Lu4O14Sn3Zr in R-3m, keeping the Lu4Sn3GeO14 lattice by DFT-HSE06 => mean nearest-neighbour distance 2.072 Å, average distance from the Zr site to its 6 nearest neighbors 2.053 Å
HfNbS3Te in P3m1 by revTPSS (remark: doubtful) => near-Fermi-level density of states (DOS, window half-width ≈ 0.2 eV) 0.551 states/eV per atom
CoF6Zr in I4/m by DFT-HSE06 => largest local magnetic moment (spin contribution) 2.791 Bohr magnetons
HfN4TiV2 in Pmm2, +1.6% uniaxial strain parallel to [001] by DFT-PBEsol => average volume per atom 9.6 Å³/atom
ClNdS in P4/nmm by DFT-PBEsol => largest local magnetic moment (spin contribution) 2.901 Bohr magnetons
Co2HfSn in Pm-3m by PET-OMat-S (machine-learned potential) => speed of sound (shear waves, polycrystal) 2.437 km s⁻¹, Debye temperature ΘD from the average sound velocity 323.8 K
CuNiSn in P-62m, on the lattice of PdNiSn by PBEsol+DMFT => highest long-lived on-site d-electron moment in the paramagnetic (PM) phase 0.056 Bohr magnetons, largest equal-time local magnetic moment of any d shell 0.943 Bohr magnetons, quasiparticle mass renormalization 1.215
HfS4Se6Sn4 in P3m1 by rev-vdW-DF2 => threshold energy for strong absorption (10 per micrometer) 1.636 eV, R(589 nm) 38.42 %, refractive index at a wavelength of 589 nm 3.928, imaginary part of the refractive index at 589 nm 1.109, refractive index at a wavelength of 193 nm 1.447, imaginary part of the refractive index at 193 nm 2.401
AlIn4NSb4 in R3m by DFT-HSE06 (remark: doubtful: it includes the strain energy of another functional's geometry) => heat of formation -0.03 eV/atom
Ge2SeTe in Pmn21 by DFT-r2SCAN (remark: doubtful: it includes the strain energy of another functional's geometry) => heat of formation -0.09 eV/atom
SSr4Te3 in Pm-3m, uniaxial ε_[001] = +2%, ε⊥ = 0 by PBE0 => theoretical band gap Eg 3.50 eV
Ag2ZnSnS4 in Fmm2 by r²SCAN50 => theoretical band gap Eg 3.88 eV
C4H12F4O2S2Sn2 in P-1, at 1.5 GPa by LMBJ => theoretical band gap Eg 5.27 eV
AgCu4Ga in Cmmm by optB88-vdW (remark: doubtful: it includes the strain energy of another functional's geometry) => heat of formation 0.03 eV/atom
Ca2IrRhZn4 in Amm2 by DFT-r2SCAN => cell parameter a 7.069 Å, cell parameter along the b axis 4.164 Å, c 10.26 Å, calculated density 7.003 g/cm^3, mean nearest-neighbour distance 2.633 Å
C7H10O5 in P1 by DFT-r2SCAN (remark: doubtful) => direction-averaged hole mass mh (harmonic mean) 6.998 m0
Ag6Mg5Pb in Immm by DFT-PBEsol => lowest optical-branch frequency at the BZ center (negative for an imaginary mode) 22.14 1/cm
MnRuRhGe in F-43m by DFT (LDA) => bulk modulus B0 255 GPa
K3NaNb4O12 in Im-3m by DFT-HSE06 (remark: doubtful) => direction-averaged hole mass mh (harmonic mean) 1.410 m0
Sr3Ca3HfO8 in C2/m by mBJ => theoretical band gap Eg 5.46 eV
F3SrTl in Pm-3m by SevenNet-l3i5 (machine-learned potential) => average volume per atom 21.7 Å³/atom
AuGa4PdZr2 in Amm2 by DFT-PBEsol => heat of formation -0.61 eV/atom
AlGaIn4P6 in Cm by DFT-PBEsol => heat of formation -0.28 eV/atom
AgHg2Mg4Rh in R-3m by SevenNet-0 (machine-learned potential) => average volume per atom 18.7 Å³/atom
Co3Ni2Pd in Amm2 by EAM (force field) => shear modulus (VRH average) 57.15 GPa, VRH-averaged elastic modulus E 153.9 GPa, Voigt-Reuss-Hill Poisson ratio ν_VRH 0.347, polycrystalline longitudinal sound velocity 5.093 km s⁻¹, speed of sound (shear waves, polycrystal) 2.467 km s⁻¹, Debye temperature ΘD from the average sound velocity 362.5 K
C4H8N10O8 in P-1, under biaxial strain of -0.8% in the (010) plane by HSE06+D3(BJ) (remark: doubtful) => me* 4.05 m0
TiSn2Pt2Se10 in P3m1, +1.2% uniaxial strain along [1-100] by vdW-DF2 => theoretical band gap Eg 0.00 eV
Au3Cu7 in C2/m, uniaxial ε_[100] = +2.4%, ε⊥ = 0 by DFT-PBEsol => near-Fermi-level density of states (DOS, window half-width ≈ 0.2 eV) 0.293 states/eV per atom, ΔE vs. the undeformed cell 5.417 meV per atom, uniaxial stress σ (positive in tension) 5.229 GPa
NbS in I41md by DFT-r2SCAN => Debye temperature ΘD from the average sound velocity 519.4 K
C2H5Cl in P21/c, at 1 GPa by HSE06+D3(BJ) => average volume per atom 9.6 Å³/atom; vs lab value: C2H5Cl (P21/c) at ambient pressure: volume 11.05 Å³/atom (120 K, diffraction)
Ir2PbGa2 in P63/mmc by DFT-HSE06 => theoretical band gap Eg 0.00 eV
TlSiTe3 in C2/m by DFT-r2SCAN => near-Fermi-level density of states (DOS, window half-width ≈ 0.2 eV) 0.291 states/eV per atom